Crystal & Space group & Case & measured & Functional & Remark & Result \\
\hline
ordered In$_{0.6}$Al$_{0.4}$As & R3m, no. 160 & -1% (0001) biaxial strain & - & PET-OMAD-S+D3(BJ) (machine-learned potential) & - & energy relative to the unstrained cell 1.900 meV/atom; mean in-plane stress, positive in tension -1.250 GPa \\
Li$_{4}$VH$_{4}$ & I4/m, no. 87 & - & - & PET-OMat-S (machine-learned potential) & not the ground state; doubtful: it relaxed to a cell whose proportions differ from the given one's by over 8%; without LO-TO splitting & top optical phonon 1248 cm⁻¹ \\
ordered FeSn$_{0.5}$Si$_{0.5}$ & P-6m2, no. 187 & - & - & LDA & - & density of states within about 0.4 eV of the Fermi level 0.981 states/eV per atom; spin polarisation near the Fermi level -58.10 %; largest spin moment on one atom 1.066 μB \\
W3MoN4 & P3m1 & - & - & PET-OMat-S (machine-learned potential) & - & lowest optical phonon at the zone centre (negative if imaginary) 48.75 cm⁻¹ \\
InCu$_{3}$O$_{2}$ & P2, no. 3 & +3.6% (001) biaxial strain & - & PET-MAD-S 1.6 (machine-learned potential) & - & energy relative to the unstrained cell 5.178 meV/atom; mean in-plane stress, positive in tension 1.593 GPa \\
Ga4SeS3 & P3m1 & +1.6% biaxial strain in the (0001) plane & - & PBE+D3(BJ) & - & volume 23 Å³ per atom \\
2H-ZnS & - & - & - & GGA-PBE & - & lowest optical phonon at the zone centre (negative if imaginary) 67.51 cm⁻¹ \\
ilmenite NaSbO$_{3}$ & R-3, no. 148 & - & density 4.82 g/cm³ (brizziite, specific gravity), a = 5.301, c = 15.932 Å (X-ray diffraction) & GGA-PBEsol & - & density 4.863 g/cm³; mean distance to the nearest neighbour 2.063 Å; lattice constant a 5.335 Å; lattice constant c 16.02 Å; mean distance from the Sb site to its 6 nearest neighbours 2.014 Å \\
ZrGeO$_{4}$ & Cmmm, no. 65 & - & ZrGeO4 (I41/a): highest zone-centre phonon 802 cm⁻¹ (powder, Raman spectroscopy) & PET-MAD-S 1.6 (machine-learned potential) & without LO-TO splitting & top optical phonon 814 cm⁻¹ \\
Ge$_{2}$HfSnO$_{6}$ & I4mm, no. 107 & at a pressure of 6 GPa & - & GGA-PBEsol & - & volume 13 Å³ per atom \\
MnMoN$_{2}$ & P-6m2, no. 187 & - & - & SevenNet-l3i5 (machine-learned potential) & - & volume 9 Å³ per atom \\
Fe$_{6}$CoNi$_{5}$ & P4/mmm, no. 123 & - & - & GGA-PBEsol & - & lattice constant a 3.511 Å; lattice constant c 10.49 Å; density 8.825 g/cm³; mean distance to the nearest neighbour 2.475 Å \\
CuIn2GeO6 & P-6m2 & +3% biaxial strain in the (11-20) plane & - & r²SCAN & doubtful & density of states within about 0.2 eV of the Fermi level 0.097 states/eV per atom; spin polarisation near the Fermi level -27.27 % \\
ordered Ga$_{0.5}$Al$_{0.5}$N & Pmn2$_{1}$, no. 31 & -1.5% (100) biaxial strain & - & GGA-PBEsol & - & lattice constant a 3.179 Å; lattice constant b 5.368 Å; lattice constant c 5.016 Å; density 4.839 g/cm³; mean distance to the nearest neighbour 1.890 Å; shortest distance from N to its first shell of neighbours 1.871 Å \\
MoSiC$_{2}$ & P6$_{3}$mc, no. 186 & +1% (0001) biaxial strain & - & LDA & doubtful: the average over energy may be far from the value at the Fermi level itself, and can even change the other way & density of states within about 0.2 eV of the Fermi level 0.346 states/eV per atom \\
AgBSi & P63/mmc & - & - & rSCAN & doubtful: it includes the strain energy of another functional's geometry & energy of formation 0.4 eV per atom \\